Computed values

| formula | symmetry | system | functional | remark | result | measured |
|---|---|---|---|---|---|---|
| zinc blende ZnO with Cd on 8.33% of the cation sites | - | stress-free, one quasi-random Zn44Cd4O48 cell | GGA-PBEsol | not checked against measurements | lattice constant a 4.587 Å | - |
| (Mg, Ti) co-doped layered hexagonal GaN with 8.33% Mg and 8.33% Ti on the cation sites, layers held flat | - | stress-free, one quasi-random Ga40Mg4Ti4N48 cell | GGA-PBEsol | not checked against measurements | lattice constant a 3.344 Å; lattice constant c 4.619 Å | - |
| wurtzite Al0.75Sc0.25N with Ga on 50% of the cation sites | - | stress-free, one quasi-random Ga24Sc12Al12N48 cell | HSE06 hybrid DFT | not checked against measurements | lattice constant a 3.253 Å; lattice constant c 5.144 Å | - |
| hcp lead | - | - | r2SCAN meta-GGA | - | lattice constant a 3.505 Å; lattice constant c 5.827 Å | a = 3.48, c = 5.59 Å (diffraction) |
| polar o-phase (Pca21) HfO2 containing uncompensated O vacancies at a site concentration of 1.56% | - | (001) film at -2% biaxial strain, Hf32O63 cell | r2SCAN meta-GGA | not checked against measurements | lattice constant a 5.140 Å; lattice constant b 4.929 Å; lattice constant c 5.117 Å | - |
| CsCl-type LuHg | - | - | GGA-PBEsol | - | lattice constant a 3.590 Å | a = 3.607 Å (CsCl type, 298 K) |
| 180° (010) wall between ferroelectric domains of Pca21 orthorhombic Hf0.944Ti0.056O2 | - | with the tetragonal pattern kept and the polar layers in register, one random arrangement of 216 sites | r2SCAN+rVV10 | - | lattice constant a (of a single domain) 5.222 Å; lattice constant b (of a single domain) 5.001 Å; lattice constant c (of a single domain) 5.031 Å | - |
| Mg-doped wurtzite BeO with Mg on 50% of cation sites | - | stress-free, one quasi-random Be24Mg24O48 cell | r2SCAN meta-GGA | not checked against measurements | lattice constant a 3.048 Å; lattice constant c 4.541 Å | - |
| polar Pca2₁ Hf0.5Zr0.5O2 containing Tm on 18.8% of cation sites together with compensating O-site vacancies on 4.69% of O sites | - | stress-free, one quasi-random Hf13Zr13Tm6O61 cell | r2SCAN meta-GGA | not checked against measurements; the polar phase is strongly distorted | lattice constant a 5.259 Å; lattice constant b 5.100 Å; lattice constant c 5.143 Å | - |
| rock salt AlN with Mg on 12.5% of the cation sites and Hf on 12.5% of the cation sites | - | stress-free, one quasi-random Al36Mg6Hf6N48 cell | r2SCAN meta-GGA | not checked against measurements | lattice constant a 4.163 Å | - |
| layered hexagonal (held flat) GaN with Nd on 33.3% of the cation sites | - | stress-free, one quasi-random Ga32Nd16N48 cell | GGA-PBEsol | not checked against measurements | lattice constant a 3.577 Å; lattice constant c 5.066 Å | - |
| polar Pca2₁ ZrO2 containing Er on 6.25% of cation sites together with compensating O-site vacancies on 1.56% of O sites | - | stress-free, one quasi-random Zr30Er2O63 cell | DFT-LDA | not checked against measurements | lattice constant a 5.219 Å; lattice constant b 5.030 Å; lattice constant c 5.058 Å | - |
| ZrPtAl | P-62c, #190 | - | r2SCAN meta-GGA | - | lattice constant a 7.094 Å; lattice constant c 7.324 Å | - |
| ZrO2 in the polar orthorhombic Pca2_1 structure with Ta replacing 12.5% of the cations and 3.12% of the cation sites left empty for charge compensation | - | stress-free, one quasi-random Zr27Ta4O64 cell | GGA-PBEsol | not checked against measurements | lattice constant a 5.242 Å; lattice constant b 5.024 Å; lattice constant c 5.055 Å | - |
| perovskite LaErO3 | - | stress-free, space group Pnma, pseudocubic axes a ≤ b ≤ c | GGA-PBEsol | - | lattice constant a 4.178 Å; lattice constant b 4.178 Å; lattice constant c 4.194 Å; volume per formula unit 73.18 Å³ | - |
| B2 ScRu | Pm-3m, #221 | - | GGA-PBEsol | - | lattice constant a 3.1671 Å | a = 3.203 Å (experimental lattice constant quoted from earlier work) |
| Al4Ca | I4/mmm, #139 | - | RPBE | - | lattice constant a 4.3897 Å; lattice constant c 11.3197 Å | a = 4.358, c = 11.092 Å (BaAl4 type) |
| hexagonal palladium silicide | - | - | RPBE | - | lattice constant a 6.5682 Å; lattice constant c 3.5479 Å | a = 6.528, c = 3.437 Å (Fe2P type (C22), Si-rich limit) |
| Mg and Ti co-doped wurtzite AlN (16.7% and 16.7% of cation sites, respectively) | - | (0001) film at +2% biaxial strain, one quasi-random Al32Mg8Ti8N48 cell | GGA-PBEsol | not checked against measurements | lattice constant a 3.257 Å; lattice constant c 4.891 Å | - |
| Pd5CdSe | P4/mmm, #123 | - | r2SCAN meta-GGA | - | lattice constant a 4.028 Å; lattice constant c 7.074 Å | a = 4.006, c = 7.005 Å (powder XRD) |
| Zn+Si co-substituted Al0.75Sc0.25N in the zinc blende structure (cation site fractions: Zn 2.08%, Si 2.08%) | - | stress-free, one quasi-random Al34Sc12SiZnN48 cell | GGA-PBEsol | not checked against measurements | lattice constant a 4.493 Å | - |
| sphalerite-type AlN with 4.17% Ti occupancy of the cation sites and 4.17% C occupancy of the anion sites | - | stress-free, one quasi-random Al46Ti2C2N46 cell | DFT-LDA | not checked against measurements | lattice constant a 4.358 Å | - |
| zinc blende ZnO with Mg on 75% of the cation sites | - | stress-free, one quasi-random Mg36Zn12O48 cell | r2SCAN meta-GGA | not checked against measurements | lattice constant a 4.558 Å | - |
| Pca2_1 ZrO2:Ge with 3.12% Ge on the cation sublattice and 1.56% uncompensated O vacancies on the O sublattice | - | stress-free, one quasi-random Zr31GeO63 cell | GGA-PBEsol | not checked against measurements | lattice constant a 5.264 Å; lattice constant b 5.044 Å; lattice constant c 5.082 Å | - |